Simulation summary

According to HSE, K3AuI2 [Immm] has a calculated smallest direct gap of 3.99 eV, a calculated band gap with SOC of 3.90 eV and a calculated lowest direct bandgap including spin-orbit interaction of 3.91 eV.

At the r²SCAN level, NaSm3GeS7 [P63] shows an incompressibility of 68 GPa.

At the r2SCAN+rVV10 level, C2H6ONCl [P21/m] shows an incompressibility of 18 GPa.

At the r²SCAN level, Bi2Cu5B4O14 [P-1] shows an average net Bader charge per Bi atom of 1.92 e, an average net Bader charge per Cu atom of 1.21 e, an average net Bader charge per B atom of 2.41 e and an average net Bader charge per O atom of -1.40 e.

According to r2SCAN+rVV10, Na2InPuBr8 [P2/m] has a net magnetic moment μ of 0.00 Bohr magnetons per atom.

At the r²SCAN level, PtGeBi [P213] shows an average volume per atom of 21.9 A^3/atom.

Experimentally, NdNiGa2 (Cmmm) has a volume of 19.02 Å³/atom (diffraction). According to r²SCAN, NdNiGa2 [Cmmm] has an average volume per atom of 18.9 A^3/atom.

At the r²SCAN level, Na2UO2(P2O7) [Pna21] shows a mh* along c of 1.6 m₀, a mh* (∥ a) of 2.6 m₀ and a mh* along b of 26 m₀.

According to r²SCAN, Ca4Au3Si [Pmm2] has a DOS(EF) (with SOC) of 0.55 per eV per atom.

At the r²SCAN level, SrCu2Ge2 [I4/mmm] shows a D(EF) of 0.31 per eV per atom.

According to r2SCAN+rVV10, C2H7N4NaO2 [Pnma] has a carbon 2p occupation number per atom of 2.8, a C 2p-band center vs. VBM (occupied states) of -3.91 eV, an oxygen 2p occupation number per atom of 5.1, an O 2p-band center vs. VBM (occupied states) of -3.10 eV, a nitrogen 2p occupation number per atom of 3.3 and a N 2p-band center vs. VBM (occupied states) of -2.81 eV.

At the r²SCAN level, Ca9O2F14 [P-3] shows a CBM effective mass of 0.63 m₀.

At the r²SCAN level, CaAg2Au2 [I4/mmm] shows an incompressibility of 80 GPa.

According to r2SCAN+rVV10, C10H14BrN3O2 [Cc] has an n-type DOS effective mass of 7.0 m₀, an electron effective density of states (Nc) at 300 K of 4.6e+20 per cm³, an energy separation between the two lowest conduction bands of 0.16 eV, a valence-band hole effective mass of 4.4 m₀, a density of states effective mass of holes of 9.7 m₀ and an effective density of states for holes at T = 300 K of 7.5e+20 per cm³.

At the r2SCAN + spin-orbit coupling level, C12H9Br2IN2Zn [P-1] shows a spin-orbit-induced spin splitting in the valence band of 0.00 meV, a spin-splitting parameter α of the valence band of 0.00 eV Å, a conduction-band spin splitting of 0.00 meV and a spin-splitting parameter α of the conduction band of 0.00 eV Å.

According to HSE, Eu4B4O11F2 [C2/c] has a calculated bandgap energy of 2.82 eV.